DFT results

formula & symmetry & theory & volume [Å³/atom] & measured \\
\hline
alpha-Ti$_{2}$Se & - & r2SCAN+rVV10 & 16.1 & volume 16.46 Å³/atom (diffraction) \\
cubic CaCuSn & F-43m & r²SCAN & 23.5 & - \\
orthorhombic Mn$_{3}$Co$_{3}$Ga$_{2}$ & Pmmm & r²SCAN & 12.8 & - \\
TaSe & R-3m & r2SCAN+D4 & 21.3 & - \\
monoclinic Cu$_{2}$MgSiTeSe$_{3}$ & Cm & r²SCAN & 23.2 & - \\
orthorhombic Rb$_{2}$VO$_{3}$ & Cmce & r2SCANh & 19.3 & - \\
rhombohedral YZnPO & R-3m & r2SCAN+rVV10 & 16.3 & - \\
AgCuZnSiSe4 & I-4 & r²SCAN & 22.6 & - \\
hexagonal Y$_{6}$AlSi$_{2}$ & P-62m & r²SCAN & 26.3 & - \\
orthorhombic KMgAsO$_{4}$ & Pna2$_{1}$ & r²SCAN & 15.9 & - \\
tetragonal EuIr$_{4}$In$_{2}$Ge$_{4}$ & I-42m & r²SCAN & 19.1 & - \\
cubic SrGeO$_{3}$ & Pm-3m & PBE0 & 10.9 & SrGeO3 (C2/c): volume 15.91 Å³/atom (293 K, diffraction) \\
Ta$_{6}$Co$_{16}$Si$_{7}$ G phase & - & r²SCAN & 11.9 & - \\
triclinic PbCuF$_{6}$ & P-1 & r2SCAN+U & 13.7 & - \\
tetragonal Ag$_{3}$Cd & I4/mmm & r²SCAN & 17.9 & - \\
tetragonal B$_{2}$AsP & I-42d & r2SCAN+rVV10 & 12.6 & - \\